InGaAlP3 (Imm2, No. 44) by DFT-PBE => formation energy -0.41 eV/atom
LiPdGa2 (Fm-3m, No. 225) by DFT-PBE => density of states within about 0.2 eV of the Fermi level 0.257 states/eV per atom, mean Fermi velocity 10.12 10⁵ m/s
TiNbSi2 (Cmmm, No. 65), (001) in-plane biaxial strain of -1.2% by LAK => density of states within about 0.2 eV of the Fermi level 0.450 states/eV per atom, energy relative to the unstrained cell 3.731 meV/atom, mean in-plane stress, positive in tension -2.674 GPa
3C-silicon carbide (F-43m, No. 216), uniaxially strained by -0.5% along [001] by DFT-PBE => volume 10.5 Å³/atom [measured: unstrained SiC (F-43m): volume = 10.35 Å³/atom (diffraction)]
CsCl-type TaMo, +1.5% biaxial (111) strain at constant perpendicular cell length by DFT-PBE => lowest optical phonon at the zone centre (negative if imaginary) 207.6 cm⁻¹
tetragonal PTO (P4mm, No. 99), uniaxially strained by -2.25% along [001] by DFT-PBE => energy relative to the unstrained cell 0.854 meV/atom, uniaxial stress, positive in tension -0.570 GPa
TiCoCuAl (P4mm, No. 99) by PET-OMat-S (machine-learned potential) => volume 13.1 Å³/atom
Sn4BNS2 (P-3m1, No. 164) by DFT-PBEsol => volume 18.2 Å³/atom
ScSnSbSe4, two-dimensional crystal by DFT-r2SCAN (remark: doubtful) => ionization potential 5.03 eV
PtMgSe2 (C2/m, No. 12) by DFT-PBE => density 7.230 g/cm³, mean distance to the nearest neighbour 2.572 Å, lattice constant a 8.386 Å, lattice constant b 3.785 Å, lattice constant c 5.790 Å, β of the conventional cell 109.4 °
CsP4F13 (I-4, No. 82), in the unit cell of CsAs4F13 by DFT-PBEsol => lowest optical phonon at the zone centre (negative if imaginary) 38.90 cm⁻¹, mean electronic relative permittivity 2.191, long-wavelength refractive index (mean over directions) 1.480, birefringence (extraordinary less ordinary index) 0.030
HfTiMn3Fe (P63/mmc) by DFT-PBE => largest spin moment on one atom 0.000 μB
Al2AsBi (P3m1, No. 156), in the unit cell of Al2AsSb by PET-OMat-S (machine-learned potential) => bulk modulus 63 GPa
CdI2-type tin(IV) selenide by PBEsol+D3 => theoretical band gap 0.21 eV [measured: band gap = 1.0 eV (1T layered hexagonal (trigonal), optical absorption)]
δ-vanadium mononitride by DFT-PBEsol => volume 8.5 Å³/atom [measured: volume = 8.82 Å³/atom (293 K, diffraction)]
WC-type NbN (P-6m2), at 6 GPa by DFT-PBEsol => lattice constant a 2.911 Å, lattice constant c 2.837 Å, density 8.524 g/cm³, mean distance to the nearest neighbour 2.199 Å, shortest distance from N to its first shell of neighbours 2.199 Å, longest distance from N to its first shell of neighbours 2.199 Å [measured: NbN (P-6m2) at ambient pressure: a = 2.94, c = 2.79 Å (diffraction); NbN (fcc, Fm-3m) at ambient pressure: density = 8.47 g/cm³]